Calculations on K3HgBr5 (space group I4/mcm) with r2SCAN+rVV10 yield a per-atom electron population of the occupied K(3p) states of 6.0, a centre of gravity of the occupied K 3p states with respect to the top of the valence band of -12.61 eV, a per-atom electron population of the occupied Hg(5d) states of 10, a centre of gravity of the occupied Hg 5d states with respect to the top of the valence band of -6.17 eV, a per-atom electron population of the occupied Br(4p) states of 5.7 and a centre of gravity of the occupied Br 4p states with respect to the top of the valence band of -1.55 eV. With r²SCAN, we obtain for Fe5Zn2Ga (space group I4/mmm, No. 139) an Im ε_inter at ħω = 3 eV of 11 and an Im ε_inter at ħω = 5 eV of 7.4. Calculations on Fe6Ni5Zn (space group Cmmm) with r²SCAN yield an avg. Bader charge (Fe) of 0.28 e, an avg. Bader charge (Ni) of -0.33 e and an avg. Bader charge (Zn) of -0.04 e. With r²SCAN, we obtain for LaPdZn2Ga (space group Imm2) an EFG V_zz (La) of -1.97 ×10²¹ V/m², a La quadrupolar asymmetry parameter η_Q of 0.98, a magnitude of C_Q(La) of 9.80 MHz, a highest-frequency La NQR line of 1.88 MHz, an EFG V_zz (Pd) of 10.9 ×10²¹ V/m² and a Pd quadrupolar asymmetry parameter η_Q of 0.38. Calculations on Sr2Ir3ZnGe4 (space group P-4m2, No. 115) with r²SCAN yield a B_0 of 116 GPa. Calculations on Mn2FePt8 (space group C2/m) with r²SCAN yield a per-atom electron population of the occupied Mn(3d) states of 5.5, a Mn 3d-band center vs. E_F (occupied states) of -3.12 eV, a per-atom electron population of the occupied Fe(3d) states of 6.4, a Fe 3d-band center vs. E_F (occupied states) of -3.94 eV, a per-atom electron population of the occupied Pt(5d) states of 9.0 and a Pt 5d-band center vs. E_F (occupied states) of -3.50 eV. With r²SCAN, we obtain for MgAuAl (space group Pnma, No. 62) a single-crystal elastic constant C44 of 56.3 GPa, a single-crystal elastic constant C55 of 23.4 GPa and a single-crystal elastic constant C66 of 42.9 GPa. Calculations on Zr2Au6Zn (space group C2/m) with r²SCAN yield a real dielectric function ε_1(633 nm) of 6.4 and a dielectric loss factor ε″ at 633 nm wavelength of 19. With r2SCAN+U, we obtain for Cs2ZnFe3F12 (space group C2/m, No. 12) a depth of the opposite-spin VBM below the overall VBM of 1.63 eV and an energy separation between the spin-up and spin-down conduction band minima of 0.01 eV. With HSE, we obtain for Sb2SeS2 (space group Pnma, No. 62) a computed E_g of 0.73 eV. As measured, Sb2SeS2 (alloy, Pnma) has a band gap of 1.42 eV (film, optical transmission). With HSE, we obtain for Fr2PtI6 (space group Fm-3m, No. 225) a computed E_g of 1.24 eV. With HSE, we obtain for RbCuF5 (space group P4/mmm, No. 123) a computed E_g^dir of 2.56 eV. With r2SCAN+rVV10, we obtain for C16H10I2O2 (space group C2/c, No. 15) a ΔE_f of -0.01 eV/atom. With r2SCAN+rVV10, we obtain for C10H24BrN2NaO5 (space group C2) a ΔE_f of -0.47 eV/atom. With r²SCAN, we obtain for NbIr4Zn3 (space group P4/mmm, No. 123) an intraband plasma frequency of 4.65 eV, an rms Fermi velocity ⟨v_F²⟩^(1/2) of 7.65 ×10⁵ m/s, a ρ_0λ product of 17.9 ×10⁻¹⁶ Ω m², a plasma frequency along the direction where it is lowest of 4.38 eV, a highest plasma frequency ω_p in any direction of 5.14 eV and a ρ_0λ along the best axis of 14.5 ×10⁻¹⁶ Ω m². Calculations on Sr2CaPd8Pt (space group R-3m, No. 166) with r²SCAN yield a DOS at the Fermi level (SOC included) of 0.73 per eV per atom. With r²SCAN, we obtain for Mg2Ni2Sn (space group Immm, No. 71) a bandgap calculated with spin–orbit coupling (SOC) of 0.00 eV. With r²SCAN, we obtain for LaTeF (space group P-6m2, No. 187) an avg. Bader charge (La) of 1.99 e, an avg. Bader charge (Te) of -1.15 e and an avg. Bader charge (F) of -0.84 e. Calculations on C10H9NO (space group P21, No. 4) with r2SCAN+rVV10 shifted to the HSE06 gap yield a direct absorption edge (α = 1 μm⁻¹) of 4.27 eV, a computed offset of the absorption onset above the band gap of 0.00 eV, a direct absorption edge (α = 10 μm⁻¹) of 4.33 eV, a linear absorption coefficient (direct transitions, 589 nm) of 0.00 per μm and an ideal PCE at 0.5 μm absorber thickness (direct transitions only) of 0.0 %. With r²SCAN, we obtain for NbV2Ge6 (space group C222, No. 21) a ΔE_f of -0.18 eV/atom. With r²SCAN, we obtain for La4Ag2N (space group I4/mmm, No. 139) an Im ε_inter at ħω = 3 eV of 6.5 and an Im ε_inter at ħω = 5 eV of 6.1. With r²SCAN, we obtain for Nb2NiCu (space group P4/mmm, No. 123) a B_0 of 189 GPa. With r²SCAN, we obtain for GeS2 (germanium disulfide) (space group I-42d, No. 122) an effective hole mass parallel to the ab plane of 1.5 mₑ and a m*_h,∥c of 1.3 mₑ. Calculations on Sr2YCu2NiO7 (space group Ima2, No. 46) with r2SCAN+U yield an average Bader volume of Sr of 16.4 Å^3, an average Bader volume of Y of 11.9 Å^3, an average Bader volume of Cu of 9.6 Å^3, an average Bader volume of Ni of 10.6 Å^3 and an average Bader volume of O of 13.3 Å^3.